DFT results

Formula, Space group, System, Functional, Volume per atom [Å³/atom], measured
Co₂Fe₃, "P3̄m1, #164", (0001)-plane biaxial strain: -3%, DFT-PBEsol, 11.8, -
La₄AsS₇, "P4̄m2, #115", -, DFT-r2SCAN, 23.0, -
ZnCdBeSe₃, "Imm2, #44", -, PBEsol+D3(BJ), 21.5, -
1T-NbTe₂, "P3̄m1, #164", uniaxially strained by -0.8% along [112̄0], PBEsol+D3(BJ)-ATM, 23.7, unstrained NbTe2 (C2/m): volume = 26.20 Å³/atom (diffraction)
ordered Mg₀.₇₅Zn₀.₂₅S, "P4̄3m, #215", -, vdW-DF, 23.5, -
Ni₂Pd₂TiHf₂Sb₄, "Pm, #6", at p = 16 GPa, DFT-r2SCAN, 17.2, -
Li₂SrSiTe₄, "I222, #23", -, DFT-r2SCAN, 30.3, -
rock-salt GaTe, "Fm3̄m, #225", uniaxially strained by -0.5% along [110], LAK, 26.8, unstrained GaTe (C2/m): volume = 29.94 Å³/atom (diffraction)
Ge₂Bi₂Te₅, "P1, #1", "P1 ordering, 56% unlike pairs", DFT-r2SCAN, 33.6, -
CrPt4CoP, P4/mmm, -, PET-OMat-S (machine-learned potential), 14.7, -
In₃Y₆O₂, "I4/mmm, #139", (001)-plane biaxial strain: +2.4%, DFT-r2SCAN, 25.3, -
TlSe-type InTlS₂, -, -, PET-OMAD-S (machine-learned potential), 24.8, InTlS2 (P63/mmc): volume = 23.63 Å³/atom (diffraction)
CSe2, Pa-3, at 4 GPa, r2SCAN+rVV10, 23.2, -
tetra-auricupride (CuAu), -, uniaxially strained by +0.8% along [110], WC, 14.5, unstrained CuAu (P4/mmm): volume = 14.39 Å³/atom (diffraction)
Mo₄TaTi, "F4̄3m, #216", -, DFT-PBEsol, 16.5, -
CuAu₅Ag, "Imm2, #44", -, DFT-r2SCAN, 16.7, -